Calculated properties

Li2Ba2US5 (space group C2/m), at 300 K; DFT-r2SCAN; cubic-to-harmonic force ratio in percent at classical thermal displacements 20; four-phonon scattering as a percentage of all scattering of heat-carrying phonons 6; percentage contribution of tunneling to thermal conductivity 4
ScAuGe (space group P63mc), Ge 3d5/2 core level; DFT-HSE06; BE relative to E_F 29.47 eV
Sr3CoON2 (space group P4/mmm); DFT-r2SCAN; upper limit of the phonon spectrum 798 1/cm; highest Γ-point LO phonon wavenumber 788 1/cm; DOS-weighted average phonon frequency ω_av 245 1/cm; Debye temperature from the mean phonon frequency 469 K; largest phonon DOS gap 252 1/cm; phonon zero-point energy E_ZP 45.5 meV atom⁻¹
kappa-alumina; DFT-r2SCAN; maximum e_33 over all directions 0.96 C m⁻²; maximum longitudinal piezoelectric strain coefficient 3.3 pC/N; maximum piezoelectric strain constant in shear 4.1 pC/N; abs(d_h) 1.1 pC/N; maximum longitudinal g coefficient 31.4 mV m/N; maximum k_t² 2.3 %
SrGa2As2 (space group P2/m), electrons; HSE06 + spin-orbit coupling; maximum S²σ/τ at 300 K 11 ×10¹⁰ W/(m K² s); maximum S²σ/τ at 600 K 33 ×10¹⁰ W/(m K² s); maximum S²σ/τ at 900 K 55 ×10¹⁰ W/(m K² s)
CaMnSi (space group P4/nmm), Si 2p core level, reference: silicon, in space group 227; DFT-r2SCAN; binding energy below the valence band edge 98.03 eV; chemical shift of the core level -0.76 eV; initial-state contribution to the core-level shift -0.43 eV; final-state contribution to the core-level shift -0.34 eV
MgCd2S3 (space group Imm2), at 300 K; DFT-r2SCAN; heat-carrier mean free path (median) 150 nm; median v_g of heat-carrying phonons 2.3 km s⁻¹; median phonon scattering time for heat-carrying modes 64 ps
kyanite (Al2SiO5) (space group P-1); DFT-r2SCAN; mass-specific isochoric heat capacity at 298 K 0.748 J g⁻¹ K⁻¹
triclinic potassium gadolinium molybdate; DFT-r2SCAN; pressure dependence ∂ν_i/∂P of the highest-frequency vibration 1.4 cm-1/GPa; Grüneisen parameter of the highest-frequency mode 0.07; lowest mode Grüneisen constant from 50 cm-1 upwards -0.01; bulk modulus B 51 GPa
CaV(CO3)2 (space group R-3), at 600 K; r²SCAN+U; lattice thermal conductivity 3.6 W/mK; isotopically pure lattice thermal conductivity 3.6 W/mK; κ_lat (grain size 100 nm) 3.0 W/mK; lattice thermal diffusivity 1.1 mm²/s; C_V per unit volume 3.12 MJ/(m³ K); anharmonic phonon line width in % of frequency (heat-capacity-weighted average) 3.7
Bi2OS2 (space group P4/nmm), at 300 K; r²SCAN+rVV10; median speed of the phonons responsible for heat conduction along the easiest heat-flow direction 1.8 km s⁻¹; median phonon scattering time for heat-carrying modes in the direction of best heat conduction 3.8 ps
Ba2Te3 (space group P-1), electrons; HSE06 + spin-orbit coupling; thermopower at 600 K for a doping level of 1e+18 cm⁻³ -590 uV/K; thermopower at 600 K for a doping level of 1e+19 cm⁻³ -393 uV/K; thermopower at 600 K for a doping level of 1e+20 cm⁻³ -204 uV/K; thermopower at 600 K for a doping level of 1e+21 cm⁻³ -70 uV/K
SrSnTe2 (space group R-3m); r²SCAN+rVV10; average on-site force constant of Sr 63 N/m; average on-site force constant of Sn 39 N/m; average on-site force constant of Te 58 N/m
SbAsTeSe2 (space group R3m); r²SCAN+rVV10; DOS-weighted average phonon frequency ω_av 107 1/cm; Debye temperature from the mean phonon frequency 206 K; largest phonon DOS gap 0 1/cm; phonon zero-point energy E_ZP 20.0 meV atom⁻¹; mass-specific isochoric heat capacity at 298 K 0.252 J g⁻¹ K⁻¹
NbV3O8 (space group Cm); r²SCAN+U and HSE06; frequency of the strongest IR mode 441 1/cm; I_IR of the strongest band 3035 km/mol; infrared intensity sum 16220 km/mol; ω_LO,max 957 1/cm
Mg2Sn2AsP3 (space group C2), at 300 K; r²SCAN+rVV10; frequency at 50% cumulative lattice thermal conductivity for 100 nm grains 58 1/cm; frequency at 90% cumulative lattice thermal conductivity for 100 nm grains 152 1/cm
Sr4BiSbO (space group I4mm); r²SCAN+rVV10; root-mean-square displacement of Sr along one axis at 0 K 0.045 Å; root-mean-square displacement of Bi along one axis at 0 K 0.036 Å; root-mean-square displacement of Sb along one axis at 0 K 0.040 Å; root-mean-square displacement of O along one axis at 0 K 0.066 Å
Ga2AlN3 (space group Imm2); DFT-r2SCAN; ω_LO,max 815 1/cm
Ga2S3 (gallium(III) sulfide) (space group Cm); DFT-r2SCAN; Fröhlich coupling constant α_h 2.2; Frohlich parameter (electron) 0.98
Bi7O5F11 (space group C2); DFT-r2SCAN; calculated bandgap energy 4.5 eV [experiment: band gap = 4.05 eV (UV-vis diffuse reflectance)]
ramsdellite titanium dioxide, holes; r²SCAN + spin-orbit coupling; thermopower at 900 K for a doping level of 1e+18 cm⁻³ 786 uV/K; thermopower at 900 K for a doping level of 1e+19 cm⁻³ 588 uV/K; thermopower at 900 K for a doping level of 1e+20 cm⁻³ 391 uV/K; thermopower at 900 K for a doping level of 1e+21 cm⁻³ 204 uV/K
Pb3ZrTi2O9 (space group Cm); DFT-r2SCAN; maximum e_33 over all directions 7.62 C m⁻²; maximum longitudinal g coefficient 215 mV m/N; maximum k_t² 49.1 %; highest thickness-shear piezoelectric coupling K² 63.5 %
BaPb5S6 (space group C2/m); r²SCAN+rVV10; phonon free energy F_ph(50 K) 20 meV atom⁻¹; phonon free energy F_ph(100 K) 12 meV atom⁻¹; phonon free energy F_ph(200 K) -18 meV atom⁻¹; phonon free energy F_ph(298 K) -59 meV atom⁻¹; phonon free energy F_ph(600 K) -229 meV atom⁻¹; phonon free energy F_ph(1000 K) -515 meV atom⁻¹
CuTa2O6 (copper(II) tantalate) (space group P-1), at 600 K; DFT-r2SCAN; cubic-to-harmonic force ratio in percent at classical thermal displacements 20; four-phonon scattering as a percentage of all scattering of heat-carrying phonons 11; percentage contribution of tunneling to thermal conductivity 9